Simulation summary

crystal	space group	theory	formation energy [eV atom⁻¹]	expt.
GdCl₃	Cmcm, #63	DFT (r2SCAN)	-2.60	GdCl3 (P63/m): formation enthalpy = -1008 kJ/mol (298 K)
BaSrMn₂O₆	Fm-3m, #225	r2SCAN+U	-2.44	-
HfCoGe	Pnma, #62	DFT-PBE	-0.66	-
Hf4Nb2O13	Ima2	r2SCANh	-3.45	-
BiTeCl	P63mc	r2SCAN+D3	-0.71	formation enthalpy = -165.2 kJ/mol (298 K, from decomposition vapour pressure data)
Hf₅Mn₃Ir₂	R-3m, #166	DFT (r2SCAN)	-0.49	-
K₂TcOF₄	P4/mmm, #123	hybrid DFT (HSE06)	-2.55	-
BiMnO₃	C2/c, #15	r2SCAN+U	-1.69	-
VFeCo₂	P4/mmm, #123	DFT (r2SCAN)	-0.17	-
CsReN₂S	Pbcm, #57	DFT (r2SCAN)	-0.50	-
FeScNb₂O₈	P2/c, #13	r2SCAN+U	-2.97	-
alpha-Pb₃V₂O₈	-	DFT (r2SCAN)	-2.08	Pb3V2O8 (P21/c): formation enthalpy = -1.893 eV/atom (298 K)
TaWC	P3m1	DFT (r2SCAN)	-0.36	-
CsTl₂I₅	R3, #146	r2SCAN+rVV10	-0.74	-
NaCuSe	F-43m, #216	hybrid DFT (HSE06)	-0.60	-
Tl₂TiOBr₄	P4mm, #99	r2SCAN+rVV10	-1.50	-